Formula, Symmetry, Case, Method, Static relative permittivity, lab value
GaScN2, P3m1, on the lattice of GaAlN2, PBEsol, 10.8, -
tetragonal ZrO2, -, pressurized to 6 GPa, LDA, 32.7, "ZrO2 (tetragonal, P42/nmc) at ambient pressure: static permittivity 26 (ceramic, 298 K, at 100 kHz)"
HfBa2O4, "I4/mmm, no. 139", -, PBE, 30.5, -
alpha-CaF2, -, sheared by +2.25% between the [001] and [110] axes, r²SCAN, 7.2, "unstrained CaF2 (fluorite, Fm-3m): static permittivity 6.483 (15 K, TE011 dielectric resonator)"